Computed values

Compound	Space group	Method	Cell volume per atom [Å³ per atom]	experimental value
DyRu2B	No. 62	r²SCAN	15	-
o'-P2O5	Pnma	r²SCAN+rVV10	11	volume = 11.50 Å³/atom (233 K, diffraction)
LiScSi2O6 pyroxene	No. 15	r²SCAN+rVV10	11	volume = 11.02 Å³/atom (diffraction)
TiNb4C4	No. 5	r²SCAN	12	-
SmZnGa	No. 194	r²SCAN	21	-
Pd2Sb	Cmc21	r²SCAN+rVV10	17	-
Li2CuIn2	No. 166	r²SCAN	17	-
Cs10AsPS8Cl4	No. 44	HSEsol	38	-